Simulation summary

Task: estimate the r²SCAN result for Ir2MnAl in Pm-3m, #221.
Answer: maximum local magnetic moment 3.90 μB, volume magnetization μ0M 0.00 T, magnitude of the spin polarisation P at the Fermi energy 0.0 % and energy gain of the FM state over the most stable alternative spin configuration -59 meV per magnetic atom

Q: What does r²SCAN give for BaPr2NiO5 in Immm (remark: 4f moments left out)?
A: The maximum local magnetic moment is 1.55 μB, the volume magnetization μ0M is 0.00 T and the energy gain of the FM state over the most stable alternative spin configuration is -79 meV per magnetic atom.

Task: estimate the r²SCAN result for CaLa2Al in Cmcm, #63.
Answer: maximum local magnetic moment 0.04 μB, volume magnetization μ0M 0.02 T, magnitude of the spin polarisation P at the Fermi energy 8 % and energy gain of the FM state over the most stable alternative spin configuration 2 meV per magnetic atom

Task: estimate the r2SCAN+rVV10 result for MnTlAs in P4/nmm, #129.
Answer: maximum local magnetic moment 3.85 μB, volume magnetization μ0M 0.00 T, magnitude of the spin polarisation P at the Fermi energy 0.0 % and energy gain of the FM state over the most stable alternative spin configuration -346 meV per magnetic atom

Experimentally, MnCoSb (Fm-3m superstructure of C1b) has a saturation moment per atom of 1.27 μB (stoichiometric bulk sample).
Q: What does r²SCAN give for MnCoSb in R-3m, #166?
A: The maximum local magnetic moment is 3.90 μB, the volume magnetization μ0M is 1.00 T, the magnitude of the spin polarisation P at the Fermi energy is 11 % and the energy gain of the FM state over the most stable alternative spin configuration is 59.4 meV per magnetic atom.

Q: What does r²SCAN give for Mn4FeCl10 in Pnnm, #58?
A: The maximum local magnetic moment is 4.41 μB, the volume magnetization μ0M is 0.00 T and the energy gain of the FM state over the most stable alternative spin configuration is -56 meV per magnetic atom.

Task: estimate the PBE result for CrZrOF5 in Cmcm, #63.
Answer: maximum local magnetic moment 1.86 μB, volume magnetization μ0M 0.00 T and energy gain of the FM state over the most stable alternative spin configuration -173 meV per magnetic atom

Task: estimate the r2SCAN+rVV10 result for Cs2RuO4 in C2/m, #12.
Answer: maximum local magnetic moment 0.79 μB, volume magnetization μ0M 0.00 T and energy gain of the FM state over the most stable alternative spin configuration -3 meV per magnetic atom

Task: estimate the r2SCAN+U+rVV10 result for KCr2F6 in I-4m2, #119.
Answer: maximum local magnetic moment 3.08 μB, volume magnetization μ0M 0.00 T and energy gain of the FM state over the most stable alternative spin configuration -12 meV per magnetic atom

Q: What does r²SCAN give for KGdPt3Sn in R3m, #160?
A: The maximum local magnetic moment is 7.11 μB, the volume magnetization μ0M is 0.69 T, the magnitude of the spin polarisation P at the Fermi energy is 9 % and the energy gain of the FM state over the most stable alternative spin configuration is 4 meV per magnetic atom.

Task: estimate the r²SCAN result for CaO3(BrO3) in P2_1/m, #11.
Answer: maximum local magnetic moment 0.30 μB, volume magnetization μ0M 0.00 T and energy gain of the FM state over the most stable alternative spin configuration -2 meV per magnetic atom

Experiment gives FeO2H (Pnma) an ordered moment of 4.45 μB (powder, for Fe, neutron diffraction). Experiment gives FeO2H (goethite, Pnma) a saturation magnetisation of 0.0025 T (weak parasitic ferromagnetism, approximate).
Q: What does PBE give for FeO2H in Pnnm?
A: The maximum local magnetic moment is 3.51 μB, the volume magnetization μ0M is 0.00 T, the magnitude of the spin polarisation P at the Fermi energy is 0.0 % and the energy gain of the FM state over the most stable alternative spin configuration is -60 meV per magnetic atom.

Task: estimate the PBE result for La2MgCrO6 in P21/c.
Answer: maximum local magnetic moment 1.64 μB, volume magnetization μ0M 0.19 T, magnitude of the spin polarisation P at the Fermi energy 100 % and energy gain of the FM state over the most stable alternative spin configuration 17 meV per magnetic atom

Q: What does r²SCAN give for Cu2FeSnS4 in Pmn2_1, #31?
A: The maximum local magnetic moment is 3.23 μB, the volume magnetization μ0M is 0.00 T and the energy gain of the FM state over the most stable alternative spin configuration is -12 meV per magnetic atom.

Q: What does r²SCAN give for Co2ZnIn5 in Pnnm, #58?
A: The maximum local magnetic moment is 0.59 μB, the volume magnetization μ0M is 0.07 T, the magnitude of the spin polarisation P at the Fermi energy is 75 % and the energy gain of the FM state over the most stable alternative spin configuration is 20 meV per magnetic atom.

Task: estimate the r²SCAN result for Co3O2F4 in C2/m.
Answer: maximum local magnetic moment 2.74 μB, volume magnetization μ0M 0.37 T and energy gain of the FM state over the most stable alternative spin configuration -144 meV per magnetic atom

Task: estimate the r²SCAN result for LiOs2O6 in P4_2/mnm, #136.
Answer: maximum local magnetic moment 0.41 μB, volume magnetization μ0M 0.00 T, magnitude of the spin polarisation P at the Fermi energy 0.0 % and energy gain of the FM state over the most stable alternative spin configuration -7.4 meV per magnetic atom

Q: What does r2SCAN+U give for MnHfO3 in R-3c, #167?
A: The maximum local magnetic moment is 4.08 μB, the volume magnetization μ0M is 0.00 T and the energy gain of the FM state over the most stable alternative spin configuration is -7.8 meV per magnetic atom.

Task: estimate the r2SCAN+rVV10 result for BaNiSb in P-6m2, #187 (remark: the magnetic order is undecided).
Answer: maximum local magnetic moment 0.14 μB, volume magnetization μ0M 0.02 T, magnitude of the spin polarisation P at the Fermi energy 39 % and energy gain of the FM state over the most stable alternative spin configuration 0.0 meV per magnetic atom

Q: What does r2SCAN+rVV10 give for RbMn4SbP2 in P4mm?
A: The maximum local magnetic moment is 3.81 μB, the volume magnetization μ0M is 0.00 T, the magnitude of the spin polarisation P at the Fermi energy is 0.0 % and the energy gain of the FM state over the most stable alternative spin configuration is -286 meV per magnetic atom.

Task: estimate the r²SCAN result for ScMnCo4 in P-6m2, #187.
Answer: maximum local magnetic moment 3.21 μB, volume magnetization μ0M 1.36 T, magnitude of the spin polarisation P at the Fermi energy 55 % and energy gain of the FM state over the most stable alternative spin configuration 131 meV per magnetic atom

Q: What does PBE give for Ca2MnSbO6 in P21/c?
A: The maximum local magnetic moment is 3.12 μB, the volume magnetization μ0M is 0.00 T and the energy gain of the FM state over the most stable alternative spin configuration is -19 meV per magnetic atom.

Task: estimate the r²SCAN result for CaCu3Al4O12 in Im-3.
Answer: maximum local magnetic moment 0.08 μB, volume magnetization μ0M 0.06 T, magnitude of the spin polarisation P at the Fermi energy 83 % and energy gain of the FM state over the most stable alternative spin configuration 5.1 meV per magnetic atom

In experiments on MnSeO4 (Cmcm), the ordered moment is 4.76 μB (α, NiSO4 type, for Mn, 5 K, neutron diffraction).
Q: What does r²SCAN give for MnSeO4 in Cmcm, #63?
A: The maximum local magnetic moment is 4.14 μB, the volume magnetization μ0M is 0.00 T and the energy gain of the FM state over the most stable alternative spin configuration is -21 meV per magnetic atom.